Computed values

LaCr4Al8 [I4/mmm] was studied in PBE, where its a-axis length equals 9.073 Å and its cell length c equals 5.064 Å.
Within PBE, the tantalum tungsten nitride TaWN2 [Pmm2] (-1.5% biaxial strain in the (100) plane) is found to have an a-axis length of 2.912 Å, a b of 2.869 Å, a cell length c of 4.967 Å, a ρ of 15.72 g/cm³, a ⟨dNN⟩ of 2.202 Å and a shortest W–X distance (X in the first shell) of 2.197 Å.
the W-Ag compound WAg [Cmmm] was studied in PBE, where its a-axis length equals 2.995 Å, its b equals 4.503 Å, its cell length c equals 4.994 Å, its ρ equals 14.38 g/cm³ and its ⟨dNN⟩ equals 2.704 Å.
Within r2SCAN, Pb6SeTe5 [P-3m1] (-1% uniaxial strain along [11-20]) is found to have an a-axis length of 4.576 Å, a cell length c of 22.53 Å, a ρ of 8.017 g/cm³, a ⟨dNN⟩ of 3.220 Å, a shortest Se–X distance (X in the first shell) of 3.120 Å and a d_max from Se to its first coordination shell of 3.136 Å.
Within PBEsol, 15R-ZnS (at 6 GPa) is found to have an a-axis length of 3.700 Å, a cell length c of 45.46 Å, a ρ of 4.505 g/cm³, a ⟨dNN⟩ of 2.267 Å, a shortest Zn–X distance (X in the first shell) of 2.266 Å and a d_max from Zn to its first coordination shell of 2.271 Å. In the lab, ZnS (15R, R3m) at ambient pressure shows a = 3.82, c = 46.8 Å (hexagonal axes). In the lab, ZnS (wurtzite 2H, P63mc) at ambient pressure shows a density of 4.09 g/cm³ (X-ray density).
Within PBEsol, AlB2-type TiB2 [P6/mmm] (-3% biaxial strain in the (11-20) plane) is found to have an a-axis length of 2.958 Å, a cell length c of 3.091 Å, a ρ of 4.836 g/cm³, a ⟨dNN⟩ of 1.895 Å, a shortest Ti–X distance (X in the first shell) of 2.287 Å and a d_max from Ti to its first coordination shell of 2.330 Å. In experiments on unstrained TiB2 (AlB2 type (C32), P6/mmm), the density is 4.4 g/cm³ (288 K). In experiments on unstrained TiB2 (P6/mmm), a = 3.03, c = 3.23 Å.
Within PBEsol, ilmenite-type MnSnO3 [R-3] (remark: not the ground state) is found to have an a-axis length of 5.375 Å, a cell length c of 14.35 Å, a ρ of 6.149 g/cm³, a ⟨dNN⟩ of 2.065 Å, a shortest O–X distance (X in the first shell) of 2.058 Å and a d_max from O to its first coordination shell of 2.320 Å. Experiment gives it a = 5.359, c = 14.505 Å (diffraction).
the potassium iron selenide KFeSe2 [C2/c] (-0.75% biaxial strain in the (001) plane) was studied in PBEsol, where its a-axis length equals 7.063 Å, its b equals 11.43 Å, its cell length c equals 5.434 Å, its ρ equals 4.149 g/cm³, its ⟨dNN⟩ equals 2.564 Å and its shortest Se–X distance (X in the first shell) equals 2.308 Å.
N8 Si3 Sn3 [P-6] was studied in PBEsol, where its a-axis length equals 8.201 Å, its cell length c equals 3.146 Å, its ρ equals 5.006 g/cm³ and its ⟨dNN⟩ equals 1.820 Å.
Within PBEsol, the indium sodium oxide InNaO [P4/mmm] is found to have an a-axis length of 3.348 Å, a cell length c of 4.432 Å, a ρ of 5.142 g/cm³, a ⟨dNN⟩ of 2.266 Å, a shortest O–X distance (X in the first shell) of 2.216 Å and a d_max from O to its first coordination shell of 2.367 Å.
K2 O7 Si2 V1 [C2/c] was studied in PBE+U, where its a-axis length equals 9.529 Å, its b equals 5.338 Å, its cell length c equals 12.73 Å and its conventional unit-cell parameter β equals 105.4 deg.
Al1 Ga1 In2 S1 Se3 [P3m1] (-1.6% uniaxial strain along [1-100]) was studied in PBE+D3(BJ), where its a-axis length equals 3.792 Å, its cell length c equals 16.41 Å, its ρ equals 4.788 g/cm³, its ⟨dNN⟩ equals 2.523 Å, its shortest Se–X distance (X in the first shell) equals 2.465 Å and its d_max from Se to its first coordination shell equals 2.619 Å.
As1 I1 Mo1 [Pnma] (-1% biaxial strain in the (001) plane) was studied in PBE+D3(BJ), where its a-axis length equals 6.258 Å, its b equals 3.380 Å, its cell length c equals 12.39 Å, its ρ equals 7.549 g/cm³, its ⟨dNN⟩ equals 2.618 Å and its shortest As–X distance (X in the first shell) equals 2.573 Å.
Within PBE, the magnesium zinc fluoride MgZnF4 [P-421m] (+1% biaxial strain in the (001) plane) is found to have an a-axis length of 4.791 Å, a cell length c of 6.225 Å, a ρ of 3.851 g/cm³, a ⟨dNN⟩ of 2.027 Å, a shortest F–X distance (X in the first shell) of 2.018 Å and a d_max from F to its first coordination shell of 2.078 Å.
Sc3InN4 [R-3m] (+2.4% uniaxial strain along [1-100]) was studied in PBE, where its a-axis length equals 3.288 Å, its cell length c equals 31.27 Å, its ρ equals 5.279 g/cm³, its ⟨dNN⟩ equals 2.264 Å, its shortest N–X distance (X in the first shell) equals 2.247 Å and its d_max from N to its first coordination shell equals 2.378 Å.
Within PBE+U, C1 Ge1 O5 V1 [P31] is found to have an a-axis length of 6.753 Å and a cell length c of 6.357 Å.